Calculations on PdCoNiRhO6 in #146 with r2SCAN meta-GGA yield a largest spin moment on one atom of 1.570 μB and an energy of mixing from PdCo2RhO6 and PdNi2RhO6 in the R3 structure of -20.52 meV/atom.

With HSE03, we obtain for the Ti_Mo defect (site 1 of 3) in Mo3VS3Se5 in #156 (substitution level 1/9) a largest spin moment on one atom of 1.195 μB.

Calculations on Sr2FeO3Cl in #129 with HSE06 hybrid DFT yield a largest spin moment on one atom of 4.158 μB. Measurements on it find an ordered moment of 3.929 μB (for Fe, 4 K, neutron powder diffraction).

With r2SCAN+rVV10, we obtain for the Mo_Mg defect in wolframite-type magnesium tungstate in #13 (substitution level 1/4) (remark: doubtful: differences from other cells or methods may come from unequal k-meshes, smearings or other settings) a largest spin moment on one atom of 1.864 μB.

With HSE06 hybrid DFT, we obtain for the (10-11) surface of hexagonal gadolinium oxysulfide in #164 (5.9 Å thick) a largest spin moment on one atom of 6.925 μB.

With r2SCAN meta-GGA, we obtain for Cr substituting for Ge in Ga2Ge2O7 in P21/c (1 in 8) (remark: doubtful: two programs disagree under PBEsol) a largest spin moment on one atom of 1.566 μB.

With r2SCAN meta-GGA, we obtain for the (010) surface of Na2AuCoO4 in #38 (3.6 Å thick) (remark: not the ground state) a largest spin moment on one atom of 1.618 μB.

Calculations on the Pt_Ir defect in Ca2IrNiO6 in #12 (substitution level 1/4) with r2SCAN meta-GGA yield a largest spin moment on one atom of 1.738 μB.

With LDA+U, we obtain for CdNiC2O6 in #148 a largest spin moment on one atom of 1.739 μB.

With HSEsol, we obtain for a (110) film of Zr2TaFe (about 9 Å thick) (remark: doubtful) a largest spin moment on one atom of 2.311 μB.

Calculations on a (010)-oriented slab of Ca2MnO4 (dicalcium manganate) (slab thickness of about 14 Å, indexed in the ordered cell, Ca atoms nearest the surface replaced with Mg) with HSEsol yield a largest spin moment on one atom of 2.872 μB.

With r2SCAN meta-GGA, we obtain for Mo substituting for Cu in delafossite YCuO2 in R-3m (1 in 13) (remark: doubtful: two programs disagree under PBEsol) a largest spin moment on one atom of 2.479 μB.

With r2SCAN meta-GGA, we obtain for double perovskite barium holmium niobate a largest spin moment on one atom of 3.880 μB.

With DFT (PBEsol), we obtain for the (010) surface of HNiOCl in #160 (8.1 Å thick) (remark: doubtful: the result may have an error that comes from the set-up or the analysis) a largest spin moment on one atom of 1.540 μB.

Calculations on GdCu4Ga in #216 with DFT (PBEsol) yield a largest spin moment on one atom of 6.781 μB.

With DFT (PBEsol), we obtain for MnBiAsO5 in #2 a largest spin moment on one atom of 4.176 μB.

With HSE06 hybrid DFT, we obtain for WMo2Cr in F-43m (remark: doubtful) a largest spin moment on one atom of 0.003 μB.

With r2SCAN meta-GGA, we obtain for the neutral v_Rb defect in vacancy-ordered double perovskite rubidium hexachlorozirconate (supercell of 36 atoms) a largest spin moment on one atom of 0.041 μB.

Calculations on UScS3 in #63 with HSE06 hybrid DFT yield a largest spin moment on one atom of 2.359 μB.

With rMS-RPBEl, we obtain for Rb2MgMnF6 in #123 (remark: not the ground state) a largest spin moment on one atom of 4.624 μB.

Calculations on the (0001) surface of EuCd2Sb2 in #164 (14.9 Å thick) with PBEsol+SOC yield a largest spin moment on one atom of 6.572 μB and a largest orbital moment on one atom, in size of 0.234 μB.

Calculations on a free-standing 2D crystal of CuGeO3 (copper germanate) with r2SCAN+rVV10 yield a largest spin moment on one atom of 0.689 μB.

Calculations on the (110) surface of Sr2Mn2SnO8 in #12 (15.5 Å thick) with r2SCAN meta-GGA yield a largest spin moment on one atom of 2.632 μB.

With DFT-LDA, we obtain for a free-standing 2D crystal of MnC2O6 in #148 (1L) a largest spin moment on one atom of 2.937 μB.

Calculations on NpCl3 in P63/m with HSE06 hybrid DFT yield a largest spin moment on one atom of 3.948 μB.

Calculations on Ti2TaVO8 in Imm2 with r2SCAN meta-GGA yield a largest spin moment on one atom of 1.576 μB.

With HSE06 hybrid DFT, we obtain for the neutral Li_i defect in ordered Na0.5Li0.5YF4 in #63 (supercell of 24 atoms) a largest spin moment on one atom of 0.082 μB.

Calculations on the neutral v_Zn defect (site 1 of 2) in ordered Mg0.5Zn0.5O in #113 (supercell of 32 atoms) with r2SCAN meta-GGA yield a largest spin moment on one atom of 0.459 μB.

With r2SCAN+D3(BJ), we obtain for the neutral v_H defect (site 1 of 3) in LiH3NI in #4 (supercell of 24 atoms) (remark: doubtful: differences from other cells or methods may come from unequal k-meshes, smearings or other settings) a largest spin moment on one atom of 0.313 μB.

Calculations on Na2MnP2O7 (sodium manganese pyrophosphate) in #2 with DFT-LDA yield a largest spin moment on one atom of 4.820 μB.

Calculations on Mg2Co3CuO8 in #160 with vdW-DF-C09 yield a largest spin moment on one atom of 0.397 μB.

Calculations on Li2FeBr4 in #65 with r2SCAN+rVV10 yield a largest spin moment on one atom of 3.608 μB.